Experiment gives TaB2 (P6/mmm) a Debye temperature of 452 K (calorimetric, low temperature, acoustic modes only convention, low-temperature heat capacity). PET-OMat-S (machine-learned potential) gives AlB2-type TaB2 in P6/mmm an elastic constant C44 of 223.7 GPa, a ν_VRH of 0.221, an isotropic aggregate V_P of 6.781 km s⁻¹, a transverse sound velocity v_t of the polycrystalline aggregate of 4.058 km s⁻¹ and an elastic Debye temperature θ_D of 637.6 K.
Experiment gives unstrained NiMoO4 (C2/m) an ordered moment of 1.45 μB (for Ni, 1.5 K, neutron powder diffraction). HSE gives wolframite-type NiMoO4 in P2/c (-1% biaxial strain in the (001) plane) a maximum site-projected spin moment of 1.725 μB, an elastic strain energy of 2.116 meV atom⁻¹ and a mean biaxial stress (tension positive) of -2.928 GPa.